{"formula": "La3TiO4Cl5", "sg": "Pnma", "case": "-1% biaxial strain in the (100) plane", "xc": "r2SCAN+D3(BJ)", "volume [Å³/atom]": 19.0}
{"formula": "C16H24B2P2", "sg": "P-1, triclinic", "case": "under an applied pressure of 0.5 GPa", "xc": "rVV10", "volume [Å³/atom]": 9.0, "lab value": "C16H24B2P2 (P-1) at ambient pressure: volume 9.55 Å³/atom (99 K, diffraction)"}
{"formula": "Sm4SbSe3", "sg": "I4/mmm, tetragonal", "case": "biaxially strained by -2% in the (001) plane", "xc": "PET-OMat-S (machine-learned potential)", "volume [Å³/atom]": 26.3}
{"formula": "Sc2BiS", "sg": "R-3m", "xc": "SCAN", "volume [Å³/atom]": 21.8}
{"formula": "IrAgNi2Al4", "sg": "I4mm, tetragonal", "xc": "r2SCAN-L", "volume [Å³/atom]": 13.4}
{"formula": "CaNi2AlAs", "sg": "I-4m2, tetragonal", "xc": "MACE-MPA-0 (machine-learned potential)", "volume [Å³/atom]": 16.8}
{"formula": "C15H7Cl2N4O2", "sg": "P2_1/c, monoclinic", "case": "under an applied pressure of 2 GPa", "xc": "r2SCAN+D3(BJ)", "volume [Å³/atom]": 10.4, "lab value": "C15H7Cl2N4O2 (P21/c) at ambient pressure: volume 11.85 Å³/atom (293 K, diffraction)"}
{"formula": "C12H4I4O2S4", "sg": "P-1", "case": "at 1.5 GPa", "xc": "DFT-LDA", "volume [Å³/atom]": 14.2, "lab value": "C12H4I4O2S4 (P-1) at ambient pressure: volume 17.76 Å³/atom (300 K, diffraction)"}